DFT results

Q: What does DFT-HSE06 give for HfPbO4 (Pmmm) (on the lattice of HfSnO4)?
A: The theoretical energy gap is 2.51 eV.

Q: What does DFT-HSE06 give for Ag2P2O7 (C2/m)?
A: The theoretical energy gap is 0.53 eV.

Q: What does DFT-HSE06 give for ordered AlP0.5Sb0.5 (R3m)?
A: The theoretical energy gap is 1.07 eV.

Q: What does DFT-HSE06 give for Ga4AlBSb6 (P3m1) (remark: doubtful)?
A: The theoretical energy gap is 0.19 eV.

Q: What does DFT-r2SCAN give for Ta4Mo (I4/m)?
A: The theoretical energy gap is 0.00 eV.

Q: What does optB88-vdW give for HfW2C2 (R-3m)?
A: The theoretical energy gap is 0.00 eV.

Q: What does HISS give for YZnP (P-6m2)?
A: The theoretical energy gap is 0.00 eV.

Q: What does DFT-HSE06 give for ordered Ba0.25Ca0.75S (Cmmm) (applied [001]–[100] shear of +1.5%)?
A: The theoretical energy gap is 3.18 eV.

Q: What does DD-PBE0 give for Bi2In2S5O (P1)?
A: The theoretical energy gap is 1.84 eV.

Q: What does DFT-r2SCAN give for Mn2Fe4Al3Sn3 (Imm2)?
A: The theoretical energy gap is 0.00 eV.

Q: What does MVS give for LaPdNi4 (Cmmm)?
A: The theoretical energy gap is 0.00 eV.

Q: What does GW (G0W0@r2SCAN) give for CsTl2NbTe4 (I-42m)?
A: The theoretical energy gap is 2.55 eV.

Task: estimate the PBE0 result for HgSnS2 (P63mc).
Answer: theoretical energy gap 1.56 eV

Q: What does DFT-r2SCAN give for GaAlAsSb (Pmc21) (+1% biaxial strain in the (100) plane)?
A: The theoretical energy gap is 0.48 eV.

Q: What does HSE03 give for YAl (Cmcm) (remark: doubtful: it relaxed to a cell whose proportions differ from the given one's by over 8%)?
A: The theoretical energy gap is 0.00 eV.

In experiments on unstrained Ta2Se (P4/nmm), the band gap is 0 eV (a metal, no gap).
Q: What does HSE06+D3(BJ) give for Ta2Se (P4/nmm) (uniaxial [100] strain of +1.6%)?
A: The theoretical energy gap is 0.00 eV.

Task: estimate the revPBE0 result for RbCs2As (Fm-3m).
Answer: theoretical energy gap 1.33 eV

Q: What does TASK give for Rb2SeCl4I2 (I4/m)?
A: The theoretical energy gap is 2.16 eV.

Q: What does DFT-HSE06 give for SnZnS2 (P-3m1)?
A: The theoretical energy gap is 0.00 eV.

Task: estimate the ωB97X result for AlAsO4 (Cmmm).
Answer: theoretical energy gap 8.81 eV

Task: estimate the DFT-HSE06 result for BeAg2TiSe4 (I-4).
Answer: theoretical energy gap 1.99 eV

As measured, unstrained Li2MnSnSe4 (orthorhombic) has a band gap of 2.03 eV.
Task: estimate the RS-DDH result for Li2MnSnSe4 (I-4) (biaxially strained by +1.5% in the (001) plane).
Answer: theoretical energy gap 2.67 eV

Q: What does DFT-HSE06 give for LT-zirconium molybdate (+1.6% biaxial (001) strain at constant perpendicular cell length)?
A: The theoretical energy gap is 4.73 eV.

Q: What does DFT-HSE06 give for SrZnSi (I41md)?
A: The theoretical energy gap is 0.00 eV.

Q: What does DFT-HSE06 give for NiRhAl2 (P4/mmm)?
A: The theoretical energy gap is 0.00 eV.

Q: What does Hartree-Fock give for MgHgZnSe3 (P3m1) (biaxially strained by -3% in the (11-20) plane)?
A: The theoretical energy gap is 7.04 eV.

Q: What does DFT-PBEsol give for tetragonal zircon BiVO4 (I41/amd) (+2.25% biaxial strain in the (001) plane, other dimensions held)?
A: The theoretical energy gap is 2.77 eV.

Q: What does DFT-HSE06 give for TiBiSe2 (P-6m2)?
A: The theoretical energy gap is 0.00 eV.

Experiment gives RuB2 (Pmmn) a band gap of 0 eV (a metal, no gap).
Q: What does PBEsol+DMFT give for ReB2-type ruthenium diboride?
A: The theoretical energy gap is 0.00 eV.

Q: What does HISS give for V2NbC2 (C2/c)?
A: The theoretical energy gap is 0.00 eV.

Task: estimate the LAK result for BiCuO2 (P63/mmc).
Answer: theoretical energy gap 0.75 eV

Q: What does revTPSS give for CsZn4BiAs2 (P4/mmm) (uniaxial [001] strain of -1%)?
A: The theoretical energy gap is 0.00 eV.